Simulation summary

When Al4PSb3 in P-4m2 is calculated with r2SCAN+D3(BJ)-ATM, the mean atomic volume is 26.7 Å³/atom.

We ran r²SCAN on Ni3Ga2Ge in P-3m1 and found that its crystal density is 8.895 g/cm3, its nearest-neighbor distance averaged over all atoms is 2.482 Å, its a is 4.087 Å, its lattice parameter c is 5.009 Å and its ⟨dNN⟩ (Ge site, 8-fold coordination) is 2.487 Å.

We ran PBEsol on Hg2SeS in P-4m2 and found that its mean atomic volume is 27.2 Å³/atom.

We ran LDA on AgPt2V in No. 123 and found that its mean atomic volume is 14.4 Å³/atom.

We ran PBEsol on SnTiTe in No. 129 and found that its average DOS within approximately ±0.2 eV of the Fermi level is 0.397 states/eV per atom, its arithmetic mean of the Voigt and Reuss shear moduli is 57.00 GPa, its isotropic Young's modulus in the Voigt–Reuss–Hill (VRH) scheme is 141.1 GPa, its elastic stiffness c11 is 152.6 GPa, its elastic stiffness c12 is 75.06 GPa and its elastic stiffness c13 is 39.73 GPa.

We ran r2SCAN+SOC on tantalum diselenide in No. 194 and found that its mean atomic volume is 25.6 Å³/atom. As measured, it has a volume of 21.58 Å³/atom (diffraction).

When Pb4CdMgS2Se4 in No. 8 is calculated with HSE06 (remark: doubtful: it includes the strain energy of another functional's geometry), the formation energy referenced to the Cmc21 phases of MgPb2SSe2 and CdPb2SSe2 is 0.243 meV atom⁻¹.

We ran HSE06 on PtCo2FeB2 in No. 42 and found that its calculated band gap is 0.00 eV.